compound  space group  case  theory  remark  EA [eV]  experiment
CuGaSeS  Cc  (110) surface, ending in Cu over Se and Cu, from the bulk band edges  hybrid DFT (HSE06)  -  3.98  -
La3RhO6  R-3  (21-34) surface, ending in La3RhO6 over La3RhO6, from the bulk band edges  hybrid DFT (HSE06)  -  0.92  -
CaO6Sr5 (131)  #12  top layer CaO6Sr5, then CaO6Sr5, from the bulk band edges  DFT (r2SCAN)  -  0.19  -
O7OsPr3 (001)  #63  top layer Pr2O3, then 2 O, from the bulk band edges  DFT (r2SCAN)  4f levels left out  2.28  -
BiLaNi (100)  #216  top layer Ni, then LaBi, from the bulk band edges  DFT (r2SCAN)  -  3.37  -
Te2O5  P21  (100) surface, ending in O over O, from the bulk band edges  hybrid DFT (HSE06)  -  6.32  -
BaP10Si7 (01-1)  #1  top layer P, then Si and P, from the bulk band edges  DFT (r2SCAN)  -  3.88  -
tetragonal yttrium digermanate (100)  -  top layer O (out of YGeO2), then half a layer of O, half a layer of O, YGeO (out of YGeO2) and Y, from the bulk band edges  DFT (r2SCAN)  -  3.24  -
RbH2PO2 (rubidium phosphinate)  #62  (001) face, top layer 2 H, then Rb, from the bulk band edges  hybrid DFT (HSE06)  -  -0.22  -
alpha-YPS (01-1)  #2  top layer 3 O, then O, from the bulk band edges  hybrid DFT (HSE06)  -  1.92  -
Y2(CN2)3 (yttrium cyanamide)  #12  (010) face, top layer Y2(CN2)3, then Y2(CN2)3, from the bulk band edges  hybrid DFT (HSE06)  -  2.44  -
C8H8NO9Pr (1-10)  #2  top layer half a layer of H, then C, H, HO, 2 H, CO, C and CHO3, from the bulk band edges  r2SCAN+rVV10  4f levels left out  2.74  -
rock-salt strontium monotelluride (210)  #225  top layer SrTe, then SrTe, from the bulk band edges  r2SCAN+rVV10  -  2.65  SrTe (Fm-3m): electron affinity 2.4 eV (temperature dependence of conductivity and thermionic emission)
C10H4O4Pb  P-1  (100) surface, ending in PbO (out of PbCO3) over half a plane of H, C, O, CO2 (out of PbCO3) and 2 C, from the bulk band edges  hybrid DFT (HSE06)  -  2.54  -
Cd2GeSiP4  I-4  (110) surface, ending in P over CdGe, from the bulk band edges  hybrid DFT (HSE06)  -  3.61  -
elpasolite BiF6KRb2 (100)  -  top layer KBiF4, then F, from the bulk band edges  hybrid DFT (HSE06)  -  -1.16  -
GeS7Sb4 (103)  #11  top layer S, then S, half a layer of Ge2S2, Sb, Sb, S, Sb and S, from the bulk band edges  r2SCAN+rVV10  -  4.36  -
rock-salt AgCl  Fm-3m  (311) surface, ending in half a plane of Cl over Ag, from the bulk band edges  DFT (r2SCAN)  -  4.52  AgCl (Fm-3m): electron affinity 3 eV
AgAl2CuO4 (10-10)  #187  top layer CuO2, then 2 Al, from the bulk band edges  DFT (r2SCAN)  -  3.81  -
In2SiS3  P-1  (100) surface, ending in In over S, from the bulk band edges  hybrid DFT (HSE06)  -  3.24  -
AlFe4Si2V (0001)  #166  top layer half a layer of Fe, then Si, from the bulk band edges  DFT (r2SCAN)  -  3.76  -
PbZrO3  Amm2  (010) surface, ending in O over PbZrO, from the bulk band edges  hybrid DFT (HSE06)  -  0.95  -
FeIn(AsO4)2  I-4m2  (101) surface, ending in Fe over 2 O, from the bulk band edges  r2SCAN+U  -  5.24  -
CuHfS3Tl (010)  #63  top layer Tl, then 2 S, from the bulk band edges  DFT (r2SCAN)  -  3.16  -